DFT results

Compound	Symmetry	Theory	Result	measured
Pt₅Pd₂Mn	I4/mmm	DFT (r2SCAN)	normalized volume derivative of the magnetic moment, (V/M)(dM/dV) 0.61; bulk modulus 224 GPa	-
RhNi₆Co₅	Cmmm	DFT (r2SCAN)	density of states at the Fermi energy 0.68 per eV per atom	-
CoNb₂Si₂	Immm	DFT (r2SCAN)	bare plasma frequency ω_pl 3.51 eV; r.m.s. Fermi speed 3.44 ×10⁵ m/s; ρ_0λ product 14.5 ×10⁻¹⁶ Ω m²; smallest principal plasma frequency 2.96 eV; ħω_p (max) 3.92 eV; ρλ product along the best axis 12.0 ×10⁻¹⁶ Ω m²	-
Sr2TiO3F2	P4/nmm	GW (G₀W₀@r2SCAN)	calculated direct band gap 5.40 eV; QP renormalization factor Z_VBM 0.75; QP weight at the CBM 0.76; calculated band gap with SOC 4.66 eV; calculated lowest direct energy gap with spin–orbit effects 5.38 eV	band gap = 3.36 eV (powder, 295 K, diffuse reflectance)
Cu₂BaTe₂	I4/mmm	r2SCAN+rVV10	5p orbital population per Te atom (occupied states) 5.1; occupied Te 5p band center relative to the valence band maximum -3.43 eV	-
Ga₂Co₃MnV₂	Pn3̄m	DFT (r2SCAN)	mean V Bader volume 9.8 Å^3; mean Mn Bader volume 12.2 Å^3; mean Co Bader volume 12.7 Å^3; mean Ga Bader volume 12.5 Å^3	-
Ca3Mg5Ag	P-62m	DFT (r2SCAN)	reflectance trough wavelength 630 nm; dip reflectivity R_dip 73 %	-
La₄Sb₃	I4̄3d	r2SCAN+rVV10	optical reflectivity R at 450 nm 37 %; optical reflectivity R at 550 nm 31 %; optical reflectivity R at 633 nm 29 %; optical reflectivity R at 650 nm 31 %	-
Ta6VMo	I4/mmm	DFT (r2SCAN)	normalized volume derivative of the magnetic moment, (V/M)(dM/dV) 3.46; bulk modulus 198 GPa	-
YPdSn	P-62m	DFT (r2SCAN)	width of the energy range where the principal components of Re ε differ in sign 0.00 eV; average imaginary part of the interband relative permittivity (800–2500 nm) 24	-
NaLi2IBr2	Cmc21	hybrid DFT (HSE06)	calculated direct band gap 5.36 eV; calculated band gap with SOC 5.09 eV; calculated lowest direct energy gap with spin–orbit effects 5.09 eV	-
ZnCaGe	P6₃/mmc	DFT (r2SCAN)	L* 77; a* value -7; CIELAB yellow-blue coordinate b* 8; chroma C* 11	-
AgSO₃F	P2₁	DFT (r2SCAN)	avg. Bader charge (Ag) 0.81 e; avg. Bader charge (S) 4.04 e; avg. Bader charge (O) -1.37 e; avg. Bader charge (F) -0.73 e	-
Rb3Ac2PuS6	C2/m	hybrid DFT (HSE06)	calculated electronic band gap 3.01 eV	-
CoMg₂LaSr	P4/mmm	DFT (r2SCAN)	volume per atom 28.3 Å^3/atom	-
Bi₂La₄PSe	P2/m	r2SCAN+rVV10	ρλ along the worst axis 34.4 ×10⁻¹⁶ Ω m²	-